| formula | symmetry | theory | bulk modulus K [GPa] | measured |
|---|---|---|---|---|
| CsCl-type barium telluride | - | r2SCAN+rVV10 | 36 | bulk modulus = 27.5 GPa (8-coordinate, high-pressure phase) |
| Y6N5F | C2/m, monoclinic | r2SCAN | 150 | - |
| Ca3SiO | Pm-3m, cubic | r2SCAN | 66 | - |
| Sr2Mo2N5 | Pmm2, orthorhombic | r2SCAN | 96 | - |
| InGaAsP | R3m, rhombohedral | r2SCAN+rVV10 | 70 | - |
| Rb3FeO3 | C2/m, monoclinic | r2SCAN+U | 39 | - |
| CrNi15Al4 | P4/mmm, tetragonal | r2SCAN | 202 | - |
| SbSeI | Pnma | r2SCAN+rVV10 | 21 | - |
| Ca2AgSb | Fm-3m, cubic | r2SCAN+rVV10 | 45 | - |
| Ca2PdZn7 | P-4m2, tetragonal | r2SCAN | 68 | - |
| Sc3SbSe2 | C2/c | r2SCAN | 80 | - |
| Mo3CrGa2C2 | P3m1, trigonal | r2SCAN | 189 | - |
| Bi2Te7Cl8 | P-1, triclinic | r2SCAN+rVV10 | 23 | - |
| MnCo2Ga8 | Cmmm, orthorhombic | r2SCAN | 91 | - |
| KEuIrH6 | F-43m | r2SCAN | 39 | - |
| AgPdGaO4 | Imma, orthorhombic | r2SCAN | 163 | - |
| Ca3Rh2Si4 | C2/m, monoclinic | r2SCAN | 79 | - |
| PdAuIn4 | P4/mmm | r2SCAN | 81 | - |
| La2Sc2CSb2 | I4/mmm, tetragonal | r2SCAN | 74 | - |
| CaLa2PdO6 | P2_1/c, monoclinic | r2SCAN | 147 | - |
| rock-salt lanthanum nitride | Fm-3m, cubic | r2SCAN | 132 | bulk modulus = 135 GPa (rocksalt (B1), powder, 300 K, high-pressure XRD) |
| ScZrNi2Al4 | Amm2 | r2SCAN | 127 | - |
| Cd3Te2S | P3m1 | r2SCAN+rVV10 | 47 | - |
| Mg5Pd6Si | Cmmm | r2SCAN | 110 | - |